First-principles data

1. VNbC2(10-10) (R-3m, rhombohedral), film thickness 5.3 Å: DFT (PBEsol) (remark: doubtful: it includes the strain energy of another functional's geometry) surface energy σ 3.6 J/m²
2. ZrWN2O2 (C2/m, monoclinic): DFT (PBEsol) (remark: doubtful: the differences between the cells may be largely numerical noise or rounding) reciprocal of the direction-averaged inverse hole effective mass 1.771 m0
3. ordered Hf0.25Zr0.75 (P-6m2, hexagonal): DFT (PBEsol) single-crystal elastic constant C13 72.36 GPa, single-crystal elastic constant C33 177.3 GPa, single-crystal elastic constant C44 27.36 GPa, polycrystalline Poisson's ratio ν (Hill average) 0.341, polycrystalline longitudinal elastic wave velocity v_l 4.230 km/s, speed of sound (shear waves, polycrystal) 2.079 km/s
4. SnHfGe2(11-20) (R3m, rhombohedral), film thickness 17.4 Å: DFT (PBE) (remark: doubtful: the cells may differ in a second way, such as a distortion that only some of them made, so their differences needn't come from the stated change) work function φ 4.3 eV
5. In2AlN2P (Cm, monoclinic): DFT (PBEsol) heat of formation -0.3 eV atom⁻¹
6. LuRu2Si2 (I4/mmm, tetragonal), neutral point defect Ru_Lu, 25 atoms per supercell: r2SCAN meta-GGA DOS within ~0.4 eV of E_F 0.478 states/eV per atom
7. Mg2Cd2I5Cl3, sheet: DFT-LDA (remark: doubtful: it includes the strain energy of another functional's geometry) mixing enthalpy ΔH_mix with respect to MgCdCl4 and MgCdI4 in the same 2D structure 11.57 meV per atom
8. CdZnSeTe(11-20) (P3m1, trigonal), film thickness 8.5 Å: revPBE CBM depth below vacuum 3.6 eV
9. Ge5C3 (P-43m, cubic): DFT (PBE) heat of formation 0.6 eV atom⁻¹
10. 2H-TaS2 (P63/mmc), sheet, 3 layers: DFT-LDA work function φ 6.2 eV; vs observed: TaS2 (P63/mmc): work function 5.6 eV
11. L12 Pd3Fe (Pm-3m), neutral Fe vacancy, 32-atom cell, Pd-rich: PET-OMat-S (machine-learned potential) defect formation enthalpy ΔH_f 0.9 eV
12. Mg3ZnO4 (Pm-3m): rigid-ion Morse (force field) highest Γ-point phonon frequency of the simulation cell 654.3 1/cm, excess enthalpy over a mechanical mixture of Fm-3m MgO and Fm-3m ZnO 2.530 meV per atom
13. Mg4MnO5 (R-3m, rhombohedral), neutral point defect V_Mg (site 1 of 2), 40 atoms per supercell: DFT (PBE) total spin moment m_s of the cell 18 Bohr magnetons
14. CaCuP (P63/mmc), Zn substituting for Cu, 1 in 8: DFT (PBE) lattice constant a 4.030 Å, unit cell dimension c 8.062 Å, average bond length at the dopant site (3 nearest neighbors) 2.361 Å, change in average atomic volume 1.131 %
15. PbO (P4/nmm, tetragonal): rVV10 mean atomic volume 21 Å^3/atom; vs observed: volume 19.88 Å³/atom (300 K, diffraction)
16. Mg2Zn2Br7Cl, sheet: DFT (PBEsol) mixing enthalpy ΔH_mix with respect to MgZnBr4 and MgZnCl4 in the same 2D structure 4.569 meV per atom
17. ZnSnSb2(11-20) (R3m, rhombohedral), film thickness 4.4 Å: DFT (PBEsol) surface energy σ 0.4 J/m²
18. Sc2InAlN4 (P2/m, monoclinic), neutral point defect V_In, 32 atoms per supercell: DFT (PBEsol) (remark: doubtful) total spin moment m_s of the cell 0.004 Bohr magnetons, highest spin moment of any atom 0.000 Bohr magnetons
19. Na2SiO3 (Cm, monoclinic): r2SCAN meta-GGA lattice constant a 6.056 Å, unit-cell parameter b 10.50 Å, unit cell dimension c 4.793 Å
20. rock-salt YSe, neutral point defect H_i, 32 atoms per supercell: r2SCAN meta-GGA DOS within ~0.4 eV of E_F 0.483 states/eV per atom
21. ordered Sc0.8In0.2N(110) (I4/mmm, tetragonal), film thickness 4.5 Å: WC CBM depth below vacuum 2.4 eV
22. PtNiSi2(010) (Pmc21, orthorhombic), film thickness 17.3 Å: r2SCAN+rVV10 (remark: doubtful: it includes the strain energy of another functional's geometry) surface energy σ 2.5 J/m²
23. chalcopyrite LiInS2, point defect Sb_S, Sb doping level: 6.25%: r2SCAN meta-GGA total spin moment m_s of the cell 1 Bohr magnetons, highest spin moment of any atom 0.339 Bohr magnetons
24. 1T-PtSe2 (P-3m1, trigonal), +1.6% biaxial strain in the (0001) plane: GFN1-xTB (tight binding) DOS within ~0.4 eV of E_F 0.418 states/eV per atom